DFT results

Within r²SCAN, a neutral Co vacancy in RhCoAl2 (P4/mmm) (32-atom cell, from the pure elements) is found to have a formation energy of 1.22 eV. Within PBE, a neutral bismuth vacancy defect in tetragonal bismuth oxyselenide (I4/mmm) (25-atom cell) (remark: doubtful: the moment doesn't fit the electron count, so bands are partly filled on this k-mesh) is found to have a net spin moment of the cell of 1.444 μB and a largest spin moment on one atom of 0.111 μB. Within PBE, an indium atom occupying a tantalum lattice site in a sheet of tantalum disulfide (25% In) is found to have a height between the outermost atoms of 2.961 Å, a mean distance from the doped site to its 6 nearest neighbours of 2.602 Å and a change in area per atom of 9.056 %. Within r2SCAN+D3(BJ), a bismuth atom occupying a tellurium lattice site (next to 2 Cd, 1 Mg and 1 Zn) in orthorhombic ordered Mg₀.₂₅Cd₀.₅Zn₀.₂₅Te (Amm2) (1 in 16) (remark: doubtful: it includes the strain energy of another functional's geometry) is found to have a substitution energy of 2.33 eV. Within SevenNet-l3i5+D3(BJ) (machine-learned potential), InAlPAs (Cc) is found to have a formation energy of -0.36 eV/atom. Within r²SCAN, a 2D form of 2H-tin disulfide (P-3m1) (5 layers) is found to have a computed smallest direct gap of 1.998 eV. Measurements on bulk SnS2 (P-3m1) find a smallest direct gap of 2.88 eV (optical measurement). Within PBE, a tellurium atom occupying an arsenic lattice site (next to 1 Ga and 3 In) in rhombohedral ordered In₀.₅Ga₀.₅As₀.₅Sb₀.₅ (R3m) (25% Te) is found to have a density of states within about 0.4 eV of the Fermi level of 0.223 states/eV per atom. Within PET-OMat-S+D3(BJ) (machine-learned potential), cubic ordered Al₀.₇₅In₀.₂₅As (P-43m) is found to have a volume of 24.1 Å³/atom. Within PBEsol, the (001) cubic zirconium carbide surface (14.0 Å film) is found to have a surface energy of 1.82 J/m2. In the lab, ZrC (Fm-3m) shows a mean surface energy of 0.9 J/m². A nitrogen atom occupying an oxygen lattice site (site 1 of 4) in trigonal BeCu₃O₄ (P3m1) (25% N) was studied in PW91, where its density of states within about 0.4 eV of the Fermi level equals 0.643 states/eV per atom. NbWMo (P3m1) was studied in PBEsol, where its computed band gap equals 0.00 eV. Within r2SCAN+D3(BJ), a neutral indium vacancy defect (site 1 of 5) in trigonal In₅AlN₆ (P3m1) (36-atom cell) is found to have a net spin moment of the cell of 3 μB and a largest spin moment on one atom of 0.674 μB. Within LDA, a 2D form of hexagonal hafnium diselenide (P6₃/mmc) (3 layers) is found to have an electron affinity of 5.85 eV. ScRuP (P-62m) was studied in PBEsol, where its density of states within about 0.4 eV of the Fermi level equals 0.384 states/eV per atom. Within r²SCAN, a neutral titanium vacancy defect in triclinic TiNbCN (P-1) (32-atom cell, from the pure elements) is found to have a formation energy of 4.32 eV. Within B3LYP, a neutral aluminum-on-gallium antisite defect in tetragonal ordered AgAl₀.₅Ga₀.₅S₂ (I-4) (32-atom cell) is found to have a computed widest gap near the Fermi level of 3.158 eV and a computed gap between filled and empty levels of 3.158 eV. Within PBE, the (001) surface of rutile VO2 (P42/mnm) (7.0 Å film) is found to have a work function of 4.66 eV. When VO2 (P21/c) is measured, the work function is 4.81 eV. tetragonal BaMn₂P₂ (I4/mmm) was studied in r²SCAN, where its net magnetic moment equals 0.67 μB/atom. the (11-20) rhombohedral ordered Sr₀.₅Ca₀.₅F₂ surface (R-3m) (7.9 Å film) was studied in PW91, where its electron affinity equals 1.15 eV. A 2D form of trigonal SnSSe (P3m1) (2 layers) was studied in PBE+D3(BJ), where its cleavage energy equals 0.35 J/m2. The (100) surface of D022 NbPd3 (I4/mmm) (3.9 Å film) was studied in PBEsol, where its density of states within about 0.2 eV of the Fermi level equals 1.163 states/eV per atom. A neutral manganese-on-antimony antisite defect in tetragonal CuMnSb (I-4m2) (24-atom cell, from the pure elements) was studied in PET-OMat-S (machine-learned potential) (remark: doubtful), where its formation energy equals 1.46 eV. trigonal ordered ZnS₀.₈₇₅Se₀.₁₂₅ (P3m1) was studied in PW91, where its computed widest gap near the Fermi level equals 1.440 eV and its computed gap between filled and empty levels equals 1.440 eV. MnBi2S2Te2 (R3m) was studied in LDA, where its largest spin moment on one atom equals 4.605 μB. the (11-20) trigonal ordered Sc₀.₅In₀.₅N surface (P3m1) (7.1 Å film) was studied in HSE06, where its ionization energy equals 5.23 eV. Within PBEsol+D3(BJ)-ATM, ilmenite lithium niobate is found to have an elastic constant C44 of 25.95 GPa, a Poisson's ratio (Hill average) of 0.300, a longitudinal speed of sound in a polycrystal of 5.815 km/s, a transverse speed of sound in a polycrystal of 3.107 km/s and an elastic Debye temperature of 468.3 K. When LiNbO3 (R3c) is measured, the longitudinal speed of sound is 7.4 km/s, the transverse speed of sound is 3.57 km/s and the Debye temperature is 571 K (from elastic constants, niobium-rich crystal). When LiNbO3 (trigonal, R3c) is measured, the Poisson's ratio is 0.258 (single crystal, 293 K, Hill average of single-crystal constants, adiabatic, resonance). Ga substituting for Si (site 3 of 5) in Ge3Si5 (P3m1) (1 in 20) was studied in GFN1-xTB (tight binding), where its computed widest gap near the Fermi level equals 0.262 eV and its computed gap between filled and empty levels equals 0.000 eV. cubic ordered Mg₀.₅Zn₀.₅In₂O₄ (F-43m) was studied in PBEsol, where its formation energy equals -1.79 eV/atom. Within PBEsol, the (100) tetragonal zirconium germanate surface (I-4m2) (5.8 Å film) is found to have an ionization energy of 6.36 eV. Within HSE06@PBE, the (010) monoclinic ordered Ga₀.₅Al₀.₅As surface (Cm) (8.0 Å film) is found to have a computed band gap of 1.68 eV. Within r²SCAN, a tantalum atom occupying a titanium lattice site in half-Heusler TiPtSn (1 in 8) is found to have a computed widest gap near the Fermi level of 1.028 eV and a computed gap between filled and empty levels of 0.000 eV. Within PBEsol, NbTi3Si4 (Pmmm) (under -1.2% of biaxial strain in the (001) plane (on the ordered crystal's own axes)) is found to have a density of states within about 0.4 eV of the Fermi level of 0.583 states/eV per atom.